First-principles data

ZnAlAsS in R3m was studied in DD-RSH-CAM with spin-orbit coupling, where its calculated Eg^dir − Eg (DD-RSH-CAM) equals 0.00 eV.
The (001) surface of WGe2 in I4/mmm was studied in r²SCAN, where its surface energy γ equals 1.67 J/m2.
ScInO₃ in P6₃cm (temperature: 300) was studied in Boltzmann equation in PBEsol, where its mean κL at 300 K (BTE, PBEsol) equals 2.28 W/m·K, its smallest eigenvalue of κ_lat (PBEsol, phonon BTE, T = 300 K) equals 1.86 W/m·K, its lattice thermal conductivity anisotropy κ_max/κ_min at 300 K (PBEsol, BTE) equals 1.67, its phonon ⟨Γ/ω⟩ at 300 K (PBEsol, BTE) equals 5.85 % and its interband tunnelling share of κ_lat at 300 K (Boltzmann equation, PBEsol functional) equals 29.61 %.
Within r²SCAN, cotunnite-type BaCl₂ is found to have a volumetric mass density of 3.89 g/cm³, a decomposition energy ΔEd (compound minus competing phases) of -2870 meV per atom and a cohesive energy (E_coh) of 4.47 eV per atom. In the lab, it shows a density of 3.86 g/cm³ (orthorhombic, 298 K) and a cohesive energy of 1282 kJ/mol (298 K, enthalpy of atomisation at 298.15 K).
LiHfON in P4/mmm was studied in Boltzmann equation in r2SCAN, where its mean relative phonon linewidth at 300 K (BTE, r2SCAN) equals 8.41 %.
Within r2SCAN+U, Pb₃CrO₆ in Cmc2₁ is found to have a formation energy from the elements of -1.55 eV per atom.
Within r2SCAN+rVV10, LuYO₂(O₂) in Cm is found to have a formation energy from the elements of -3.28 eV per atom.
Within HSE, PbSn(BO₃)₂ in R-3 is found to have a magnetic moment per atom of 0.00 μB per atom.
ScMo in Pm-3m was studied in GGA-PBEsol, where its volumetric mass density equals 6.69 g/cm³, its decomposition energy ΔEd (compound minus competing phases) equals 396 meV per atom and its electronic density of states at the Fermi level N(EF) equals 1.84 per eV per atom.
The (111) face of MnPd₂As in Fm-3m was studied in r²SCAN (remark: perhaps lowered by a distortion), where its surface energy γ equals 0.96 J/m2.
Within GGA-PBEsol, Ho₅Tl₂Sb₂ in Cmce (wavelength: 633, thickness: 10) is found to have a CIELAB a* − b* of 0.0.
Within DD-r2SCANH with spin-orbit coupling, ZnBeTe₂ in I-42d is found to have a calculated E_gap of 2.74 eV.
LiCuO in I4/mmm was studied in r²SCAN, where its volumetric mass density equals 4.25 g/cm³, its decomposition energy ΔEd (compound minus competing phases) equals -8 meV per atom and its cohesive energy (E_coh) equals 4.06 eV per atom.
Within r²SCAN, Cd₄BeTe₅ in I-4 is found to have a magnetic moment per atom of 0.00 μB per atom.
The (111) face of Zr₃Ga₃C in Fd-3m was studied in r²SCAN, where its surface energy γ equals 1.40 J/m2.
Within strained cells' stresses (r2SCAN+rVV10), BeSnSb₂ in I-42d is found to have a longitudinal elastic constant supplied to AMSET of 100 GPa.
MgGa₂SiN₄ in Pmn2₁ was studied in r²SCAN, where its Debye velocity vD equals 5.44 km/s, its maximum sound velocity over all directions equals 8.94 km/s, its minimum sound velocity over all directions equals 4.51 km/s, its characteristic acoustic impedance of the polycrystalline material equals 40.1 MRayl and its minimum lattice thermal conductivity at 300 K (Cahill model) equals 1.49 W/m·K.
BaO₃ in P-42₁m was studied in HSE, where its calculated E_gap equals 4.26 eV.
Mg₄VO₅ in C2/m (temperature: 300, mass of: V, mass: 24.3) was studied in Boltzmann equation in r2SCAN+U, with V's mass set to 24.3 (remark: without scattering by spins), where its lattice thermal conductivity along the b axis at 300 K (BTE, r2SCAN+U) with the atomic mass of one element modified equals 39.65 W/m·K and its phonon thermal conductivity in the c direction at 300 K from the BTE with r2SCAN+U force constants and an artificial mass for one element equals 32.13 W/m·K.
Within r2SCAN+rVV10, the (10-11) face of SrZn₂P₂ in P-3m1 is found to have an ionization potential (IP) of 3.77 eV. Experiment gives SrZn2P2 (P-3m1) an ionisation energy of 5 eV (powder, photoelectron yield spectroscopy).
Within r²SCAN, the (101) surface of Li2SrAg2 in I4/mmm is found to have a surface energy γ of 0.64 J/m2.
Ni₄TiGeO₈ in Cm was studied in r2SCAN+U, where its calculated E_gap equals 1.79 eV.
HfZrRu2 in Fm-3m was studied in r²SCAN, where its cell volume per atom equals 17.1 A^3/atom.
Within r²SCAN, La₄P₃Se in Cmmm is found to have a shear modulus of 46 GPa and a tensile modulus of 115 GPa.